Q: What does HSE06 give for BrOTi (Pmmn)?
A: The computed band gap is 2.19 eV.
Experiment gives it a band gap of 1.65 eV (bulk).

Task: estimate the RPBE result for alpha-C2Th (C2/c).
Answer: volume 15.9 Å³/atom
As measured, C2Th (C2/c) has a volume of 14.69 Å³/atom (diffraction).

Q: What does G0W0 from r2SCAN give for AgBiP2Se6 (R-3) (on the r2SCAN+rVV10 structure)?
A: The computed band gap is 2.22 eV.
As measured, AgBiP2Se6 (R-3) has a band gap of 1.4 eV (powder, 295 K, diffuse reflectance).

Q: What does HSE06+D3 give for rutile F2Fe (P42/mnm) (remark: D3 may have made this false)?
A: The lattice constant a is 4.683 Å and the lattice constant c is 3.300 Å.
When F2Fe (P42/mnm) is measured, a = 4.679, c = 3.304 Å (rutile).

Task: estimate the revPBE result for KV2O4(IO3)3 (Ima2).
Answer: volume 18.3 Å³/atom
In the lab, it shows a volume of 15.30 Å³/atom (293 K, diffraction).

Q: What does revPBE give for Ni3Sn4 (C2/m)?
A: The isotropic shear modulus is 44.9 GPa, the isotropic Young's modulus is 116 GPa, the isotropic Poisson's ratio is 0.291, the elastic constant C11 is 164 GPa, the elastic constant C12 is 59.7 GPa and the elastic constant C13 is 56.4 GPa.
As measured, Ni3Sn4 (C2/m) has a shear modulus of 45 GPa, a Young's modulus of 133.3 GPa (monoclinic) and a Poisson's ratio of 0.33 (monoclinic).

Task: estimate the PBE+D3 result for Mg2Si (Fm-3m).
Answer: bulk modulus 59 GPa
As measured, Mg2Si (Fm-3m) has a bulk modulus of 57 GPa.

Task: estimate the r2SCANh result for CrB-type HfPt.
Answer: formation energy -1.28 eV/atom
As measured, it has a formation enthalpy of -226 kJ/mol (experimental value quoted from Gachon et al.).

Q: What does PBE+D3 give for ZnCo2O4 (Fd-3m)?
A: The highest phonon at Γ with LO-TO splitting is 689 cm⁻¹.

Task: estimate the r2SCAN+D3 result for type-a CuF3K (remark: the highest polar mode's).
Answer: TO phonon at Γ 498 cm⁻¹

Q: What does PBE+D3 give for AlO3Pr (R-3c)?
A: The static dielectric constant is 24.3.
In experiments on it, the static permittivity is 23 (perovskite, ceramic, at microwave frequency).

Task: estimate the revPBE result for Ca5(PO4)3F (P63/m).
Answer: isotropic shear modulus 35.9 GPa, isotropic Young's modulus 92.0 GPa, isotropic Poisson's ratio 0.281, elastic constant C11 110 GPa, elastic constant C12 27.7 GPa and elastic constant C13 57.3 GPa
In experiments on it, the shear modulus is 46.4 GPa (apatite, powder, natural mineral, isotropic compact, extrapolated from high pressure to full density, ultrasonic wave propagation), the Young's modulus is 120 GPa (single crystal), the Poisson's ratio is 0.27 (fluorapatite), the C11 is 141 GPa (fluorapatite, 298 K), the C12 is 49.99 GPa (ultrasonic) and the C13 is 63.11 GPa (ultrasonic).

Task: estimate the HSE06+D3 result for GdVO4 (I41/amd).
Answer: isotropic shear modulus 50.1 GPa, isotropic Young's modulus 134 GPa, isotropic Poisson's ratio 0.341, elastic constant C11 257 GPa, elastic constant C12 47.0 GPa and elastic constant C13 88.0 GPa

Q: What does HSEsol give for beta-brass (CuZn) (Pm-3m)?
A: The isotropic shear modulus is 42.6 GPa, the isotropic Young's modulus is 115 GPa, the isotropic Poisson's ratio is 0.350, the elastic constant C11 is 141 GPa, the elastic constant C12 is 121 GPa and the elastic constant C13 is 121 GPa.
In experiments on it, the shear modulus is 36.9 GPa (298 K, Hill average of single-crystal elastic constants, ultrasonic), the Poisson's ratio is 0.356 (298 K, adiabatic, Hill average of single-crystal elastic constants, ultrasonic), the C11 is 129.1 GPa (single crystal) and the C12 is 109.1 GPa (beta-brass, single crystal, 298 K, ultrasonic pulsing). In experiments on CuZn (bcc), the Young's modulus is 98.067 GPa (polycrystal).

Q: What does r2SCAN0 give for CeCoIn5 (P4/mmm)?
A: The spin moment of Ce is 1.07 μB and the spin moment of Co is 2.16 μB.

Task: estimate the rev-vdW-DF2 result for spinel CdIn2O4 (Fd-3m).
Answer: computed band gap 0.94 eV

Q: What does revTPSS give for CdI2-type Cl2V (P-3m1) (remark: it relaxed far from the starting structure)?
A: The volume is 27.4 Å³/atom.

Q: What does vdW-DF-cx give for D019 CdMg3?
A: The volume is 21.5 Å³/atom.

Q: What does PBEsol give for LaV2Al20 (Fd-3m)?
A: The volume is 16.5 Å³/atom.
When it is measured, the volume is 16.99 Å³/atom (diffraction).

Task: estimate the PBEsol result for mullite-type Bi2Fe4O9.
Answer: volume 13.2 Å³/atom
When Bi2Fe4O9 (Pbam) is measured, the volume is 13.43 Å³/atom (diffraction).

Task: estimate the HSEsol result for clausthalite (PbSe).
Answer: formation energy -0.60 eV/atom
Experiment gives PbSe (Fm-3m) a formation enthalpy of -100.3 kJ/mol (single crystal, from cell data at 490-600 K, recalculated to 298.15 K, electrochemical cell).

Task: estimate the PBEsol result for Ba2BiFeS5 (Pnma).
Answer: formation energy -1.21 eV/atom

Q: What does LDA give for scheelite-type O4PbW (I41/a)?
A: The volume is 14.2 Å³/atom.
Experimentally, it has a volume of 14.99 Å³/atom (290 K, diffraction).

Task: estimate the B3LYP result for fluorite CdF2 (Fm-3m).
Answer: lattice constant a 5.460 Å
As measured, it has a = 5.39 Å (cF12).

Q: What does PBE give for EuGa2Se4 (Fddd)?
A: The net magnetic moment is 0.00 μB/atom.

Q: What does QSGW give for CaOSZn (P63mc) (on the r2SCAN structure)?
A: The computed least direct gap is 5.30 eV.
When it is measured, the band gap is 3.7 eV (experimental value quoted from Sambrook et al. 2007).

Task: estimate the vdW-DF3-opt2 result for B6Ba2H4O13 (P21).
Answer: formation energy -2.41 eV/atom

Task: estimate the revPBE result for scheelite-type INaO4.
Answer: formation energy -0.48 eV/atom
In the lab, it shows a formation enthalpy of -429.28 kJ/mol (298 K).

Task: estimate the vdW-DF3-opt2 result for antifluorite K2S.
Answer: formation energy -1.16 eV/atom
As measured, it has a formation enthalpy of -376 kJ/mol (298 K).

Q: What does HSE06+D3 give for tetragonal Si2W?
A: The formation energy is -0.53 eV/atom.
Measurements on it find a formation enthalpy of -92 kJ/mol (MoSi2-type, C11b, 298 K).

Task: estimate the HSE06+D3 result for OPb (P4/nmm).
Answer: volume 19.1 Å³/atom
When OPb (P4/nmm) is measured, the volume is 19.64 Å³/atom (diffraction).

Task: estimate the rev-vdW-DF2 result for K2O9Si4 (P63/m).
Answer: volume 12.2 Å³/atom
Experimentally, it has a volume of 12.00 Å³/atom (diffraction).